Calculated properties

zincblende aluminium arsenide by GW (G0W0@PBE) -> calculated direct band gap 2.711 eV [experiment: smallest direct gap 3.13 eV (Gamma-Gamma)]
Bi2Te3 (dibismuth tritelluride), isolated sheet by GGA-PBEsol -> ionization energy 5.3 eV
marcasite-type iron diselenide, +2.4% uniaxial strain along [010] by PET-OMat-S (machine-learned potential) -> mean atomic volume 17 Å3/atom [experiment: unstrained FeSe2 (Pnnm): volume 16.52 Å³/atom (198 K, diffraction)]
ordered Sn0.75Ge0.25O (space group C2/m, No. 12) by rev-vdW-DF2 -> unit cell dimension a 24.18 angstrom, cell parameter along the b axis 4.518 angstrom, cell length c 5.231 angstrom, theoretical density 5.842 g/cm³, average nearest-neighbour interatomic distance 2.078 angstrom, ∠(a, c) of the conventional cell 101.4 degrees
ordered Mg0.25Cd0.75S0.5Se0.5 (space group Cm, No. 8), -3% biaxial strain in the (001) plane, other dimensions held by HSE06@PBE -> calculated direct band gap 2.029 eV
WTiO4 (space group Pmmm), +3% biaxial strain in the (100) plane, other dimensions held by SCAN -> mean density of states in a window of roughly ±0.4 eV centred on E_F 0.443 states/eV per atom
GaBP2 (space group R3m, No. 160), -2% biaxial strain in the (0001) plane by r2SCAN meta-GGA -> calculated band gap E_g 0.4 eV
intermetallic Fe3Ni4Hg (space group Pmmm, No. 47), +0.8% biaxial strain in the (001) plane by GGA-PBE -> longest Fe–X distance (X = first-shell neighbor) 2.745 angstrom, out-of-plane strain normal to (001) -1.092 %
ordered Mo0.25W0.75 (space group Fm-3m, No. 225), -2% biaxial strain in the (001) plane by optB88-vdW (remark: doubtful: the k-mesh, or the interpolation on it, may be too coarse) -> mean density of states in a window of roughly ±0.2 eV centred on E_F 0.515 states/eV per atom, avg. Fermi velocity v_F 5.316 10⁵ m/s
GaAs (gallium monoarsenide) (space group Fm-3m, No. 225), on the lattice of InAs by PBE+D3(BJ) -> mean density of states in a window of roughly ±0.2 eV centred on E_F 0.690 states/eV per atom, avg. Fermi velocity v_F 8.509 10⁵ m/s
antifluorite dipotassium hexachloroplatinate (space group Fm-3m, No. 225) by HSE06 hybrid DFT -> calculated band gap E_g 3.2 eV
ordered Al0.5Ga1.5O3 (space group Cm, No. 8) by GGA-PBE -> directionally averaged hole effective mass (harmonic mean) 3.443 m_0